Simulation summary

Mo3ReS8 (Pmm2), (010) in-plane biaxial strain of -1%
functional: PBE+D3(BJ)
lattice constant a: 3.102 Å
lattice constant b: 12.10 Å
lattice constant c: 5.395 Å
density: 5.989 g/cm³
mean distance to the nearest neighbour: 2.388 Å
shortest distance from Mo to its first shell of neighbours: 2.391 Å

ordered W0.75Mo0.25Fe2 (P3m1), (10-10) in-plane biaxial strain of +2%
functional: SevenNet-0 (machine-learned potential)
energy relative to the unstrained cell: 10.92 meV/atom
mean in-plane stress, positive in tension: 6.880 GPa

HfSiC2 (P3m1), P3m1 chemical order, 12% hetero-pairs
functional: GGA-PBEsol
density: 7.398 g/cm³
mean distance to the nearest neighbour: 1.984 Å
lattice constant a: 3.298 Å
lattice constant c: 21.99 Å

ordered Rh2Sb0.5As0.5 (R-3m)
functional: r2SCAN+rVV10
computed band gap: 0.00 eV

In6WO12 (R-3), (0001) in-plane biaxial strain of -0.75%
functional: MACE-MPA-0 (machine-learned potential)
energy relative to the unstrained cell: 1.046 meV/atom
mean in-plane stress, positive in tension: -1.758 GPa

Ga3Al2P2As3 (Imm2)
functional: GGA-PBE
mean electron mass: 0.09 m_e

2H-WSSe
functional: GGA-PBEsol
computed smallest direct gap: 1.723 eV
experimental value: WSSe (alloy, P63/mmc): optical gap = 1.77 eV (1 layer, micro-photoluminescence peak)

zinc blende gallium nitride
functional: LDA
remark: without LO-TO splitting
top optical phonon: 593 cm-1
experimental value: highest zone-centre phonon = 552 cm⁻¹

ordered Ge0.9Si0.1 (I-4m2), +2.4% (001) biaxial strain, out-of-plane dimension fixed
functional: HSE06
computed band gap: 0.45 eV

LiMnF5 (C2/c)
functional: PBE+U
volume: 13.8 Å³/atom

W2MoGe2Si4 (C2/m)
functional: WC
remark: doubtful: it includes the strain energy of another functional's geometry
energy of formation: -0.32 eV/atom

AuAg2Sb3 (Fmm2)
functional: GGA-PBE
density of states within about 0.2 eV of the Fermi level: 0.435 states/eV per atom

ordered Ge0.125Si0.875C (P3m1), under uniaxial strain of -1% in the [0001] direction
functional: GFN1-xTB (tight binding)
hole mass (harmonic mean over directions): 0.890 m_e
energy relative to the unstrained cell: 1.497 meV/atom
uniaxial stress, positive in tension: -4.215 GPa

CdCo3O4 (Pm-3m)
functional: PW91
remark: not the ground state
density of states within about 0.2 eV of the Fermi level: 1.555 states/eV per atom
spin polarisation near the Fermi level: -82.57 %
largest spin moment on one atom: 2.555 μB

InGaP2 (Pmn21), Pm order with 50% unlike pairs
functional: LDA
computed band gap: 0.59 eV
experimental value: InGaP2 (phase not stated): band gap = 1.83 eV (p-type layer in tandem cell)

Ca3SnS (Pm-3m), at the lattice parameters of Ca3GeS
functional: GGA-PBE
shear modulus (Hill average): 30.69 GPa
Young's modulus (Hill average): 74.82 GPa
elastic constant C11: 111.5 GPa
elastic constant C12: 10.83 GPa
elastic constant C44: 21.78 GPa